Calculated properties

Calculations on ISbSr2 [Fd-3m, cubic] with r²SCAN+rVV10 yield a density of 4.47 g/cm³ and a cohesive energy of 3.61 eV/atom.
With GGA-PBE, we obtain for FeMoO7V [P-1, triclinic] a net magnetic moment of 0.00 μB/atom.
With DD-r²SCANH with spin-orbit coupling, we obtain for F6HfRa [Fm-3m, cubic] a theoretical band gap of 12.67 eV.
Calculations on GeLa2S5Th2 [Pmn21, orthorhombic] with GGA-PBE yield a net magnetic moment of 0.00 μB/atom.
Calculations on Ba6Mn2O18PdTe3 [P-3m1, trigonal] with r²SCAN+U yield a formation energy of -2.27 eV/atom.
Calculations on AsFeP [Pmn21, orthorhombic] with r²SCAN yield a net magnetic moment of 0.00 μB/atom.
With r²SCAN, we obtain for NbTiZn [P63/mmc, hexagonal] a density of 7.06 g/cm³, an energy above competing phases of 57 meV/atom, a cohesive energy of 4.31 eV/atom and a states at Fermi level of 1.17 per eV per atom.
Calculations on Cl2LiNa [I41/amd, tetragonal] with r²SCAN0 yield a net magnetic moment of 0.00 μB/atom.
Calculations on BRuW [Cmcm, orthorhombic] (no spin) with r²SCAN yield a density of 14.06 g/cm³, a cohesive energy of 6.94 eV/atom and a states at Fermi level of 0.691 per eV per atom.
Calculations on BeCaF4 [Cmcm, orthorhombic] with GGA-PBE yield a formation energy of -3.58 eV/atom.
With HSE, we obtain for calcite-type BO3V [R-3c, rhombohedral] a theoretical least direct gap of 2.90 eV and a density of 4.08 g/cm³.
Calculations on Bi2F5KO [Cccm, orthorhombic] with GGA-PBE yield a net magnetic moment of 0.00 μB/atom.
With r²SCAN, we obtain for BF4Na [I-4, tetragonal] an energy above competing phases of 47 meV/atom.
Calculations on Ba3MgO8Si2 [P-3m1, trigonal] with HSE yield a net magnetic moment of 0.00 μB/atom.
Calculations on EuIO [P4/nmm, tetragonal] with r²SCAN yield a density of 6.34 g/cm³, an energy above competing phases of -77 meV/atom, a cohesive energy of 4.58 eV/atom and a states at Fermi level of 0.73 per eV per atom.
With r²SCAN+U+rVV10, we obtain for Br6CoCr2 [Pnn2, orthorhombic] a formation energy of -0.81 eV/atom.
Calculations on CaCl3Cs [Cmcm, orthorhombic] with a fit to the RPA's screening (on r²SCAN's bands) yield an inverse range of the screening of 1.28 Å⁻¹.
With RPBE, we obtain for CsBrO4 [I41/amd] (compare: mixture) a band gap in RPBE of 3.34 eV.
With r²SCAN+U, we obtain for KLaFeO4 [P4/nmm] a density of 5.09 g/cm³.
With r²SCAN+rVV10, we obtain for Br6CrSc [P-31c, trigonal] a density of 4.21 g/cm³, an energy above competing phases of 12 meV/atom and a cohesive energy of 3.61 eV/atom.
Calculations on Cl14Rb2Si3 [P-42m, tetragonal] with r²SCAN+rVV10 yield a net magnetic moment of 0.00 μB/atom.
With r²SCAN+rVV10, we obtain for chalcopyrite AgAlTe2 a density of 5.35 g/cm³, an energy above competing phases of -32 meV/atom and a cohesive energy of 3.38 eV/atom.
With r²SCAN, we obtain for LiO6RuW [R3, rhombohedral] a density of 6.52 g/cm³ and a cohesive energy of 5.45 eV/atom.
Calculations on CaPd2Si [R-3m, rhombohedral] with r²SCAN yield a volume of 19.4 Å³/atom.
With r²SCAN linear response, we obtain for Co4CuFeS6 [C222, orthorhombic] a Curie-Weiss temperature by linear response of -876 K.
Calculations on Li2SrTiO4 [I-42m] with r²SCANh yield a theoretical least direct gap of 6.26 eV, a density of 3.71 g/cm³ and an energy above competing phases of 8 meV/atom.
With r²SCAN+rVV10, we obtain for NaO2Ru [R-3m, rhombohedral] a volume of 10.6 Å³/atom. When it is measured, the volume is 10.84 Å³/atom (diffraction).
With r²SCAN, we obtain for EuRu4Sb12 [Im-3] a density of 8.22 g/cm³, an energy above competing phases of -15 meV/atom, a cohesive energy of 3.77 eV/atom and a states at Fermi level of 0.57 per eV per atom.
Calculations on Ba2Br4Cs3Sb [R-3m, rhombohedral] with HSE yield a theoretical least direct gap of 1.69 eV.
Calculations on KSbZn [P63/mmc, hexagonal] with GGA-PBE yield a volume of 32.4 Å³/atom. In the lab, KSbZn (P63/mmc) shows a volume of 31.24 Å³/atom (diffraction).
With HSE, we obtain for NaO4V2 [P21/m, monoclinic] a theoretical band gap of 1.17 eV.
Calculations on EuRhSi3 [I4mm, tetragonal] with r²SCAN yield a formation energy of -0.74 eV/atom.